Calculations on the (11-20) facet of ilmenite-type potassium metaantimonate (8.2-Å-thick slab) with PBEsol yield a VBM depth below vacuum of 6.0 eV.
With PBE, we obtain for the (001) surface of CsGaS2-mC16 [C2/c] (8.3 Å film) a VBM depth below vacuum of 5.2 eV.
With LDA, we obtain for a sheet of SbInSeTe₂ [R3m] (1-layer slab) (remark: doubtful) a VBM depth below vacuum of 5.0 eV.
With RPBE, we obtain for the (100) surface of stishovite (SiO2) [P42/mnm] (4.2 Å film) a VBM depth below vacuum of 8.8 eV. Experiment gives SiO2 (amorphous) an ionisation energy of 9.4 eV.
With HSE06@PBE, we obtain for the (11-20) surface of InAlN2 [P3m1] (8.3 Å film) a VBM depth below vacuum of 6.1 eV.
Calculations on the (11-20) facet of Cd₂SeTe [P3m1] (4.5-Å-thick slab) with PBE yield a VBM depth below vacuum of 5.7 eV.
Calculations on the (11-20) facet of RbLi₂H₃ [P-3m1] (10.0-Å-thick slab) with HSE06 (remark: doubtful: the cells may differ in a second way, such as a distortion that only some of them made, so their differences needn't come from the stated change) yield a VBM depth below vacuum of 3.5 eV.
With PBE, we obtain for the (0001) surface of lonsdaleite (C) [P63/mmc] (14.6 Å film, hydrogen-capped) a VBM depth below vacuum of 3.1 eV.
Calculations on the (100) facet of GeSiN₂O [P2₁] (14.4-Å-thick slab) with r2SCAN+rVV10 yield a VBM depth below vacuum of 7.1 eV.
Calculations on a sheet of SnBiInTe₄ [R3m] (1-layer slab) with LDA (remark: doubtful) yield a VBM depth below vacuum of 5.0 eV.
With PBEsol, we obtain for the (110) surface of zinc-blende TiC [F-43m] (14.9 Å film) a VBM depth below vacuum of 3.6 eV.
With r2SCAN, we obtain for a sheet of antimonselite (antimony selenide) (2-layer) a VBM depth below vacuum of 5.3 eV. In experiments on Sb2Se3 (orthorhombic, Pbnm setting, Pnma), the ionisation energy is 5.13 eV ((100) face, XPS valence band edge and secondary electron cut-off).
With PBE0@PBE, we obtain for the (11-20) facet of Li₂NbBiO₆ [R-3] (5.3-Å-thick slab) a VBM depth below vacuum of 8.4 eV.
Calculations on a (010) film of HfZrO₄ (HZO) (~7 Å slab cut parallel to the {100} planes of the tetragonal parent structure) with revTPSS yield a VBM depth below vacuum of 5.8 eV.
Calculations on the (010) facet of CaMgSi (calcium magnesium silicide) [Pnma] (8.8-Å-thick slab) with PBE yield a VBM depth below vacuum of 2.9 eV.
Calculations on the (11-20) surface of In5P2AsSb2 [R3m] (6.5 Å film) with PBEsol yield a VBM depth below vacuum of 4.9 eV.
With SCAN, we obtain for the (110) surface of AlN [Fm-3m] (7.2 Å film) a VBM depth below vacuum of 4.7 eV. As measured, AlN (P63mc) has an ionisation energy of 9.5 eV (air-exposed epitaxial film, unchanged after sputter and anneal, synchrotron ARUPS).
Calculations on the (001) facet of CsBSe₃ [P2₁/c] (6.1-Å-thick slab) with HSE06@PBE yield a VBM depth below vacuum of 5.1 eV.
Calculations on a sheet of HfZrS₄ [C2/m] (2-layer) with PBE+D3(BJ) yield a VBM depth below vacuum of 6.3 eV.
With PBEsol, we obtain for a sheet of Ge3H (with Br for the outermost H) a VBM depth below vacuum of 5.4 eV.
Calculations on a (001) film of CrO₂ (chromium dioxide) (roughly 7 angstroms thick) with r2SCAN yield a VBM depth below vacuum of 6.4 eV.
With rSCAN, we obtain for the (110) facet of zinc-blende magnesium selenide (10.5-Å-thick slab) a VBM depth below vacuum of 6.4 eV.
With LDA, we obtain for a sheet of PbO (lead(II) oxide) [Pmn2₁] (2-layer) a VBM depth below vacuum of 5.0 eV.
Calculations on a sheet of 10H-lead iodide (1-layer slab) with PBE+D3 yield a VBM depth below vacuum of 6.4 eV.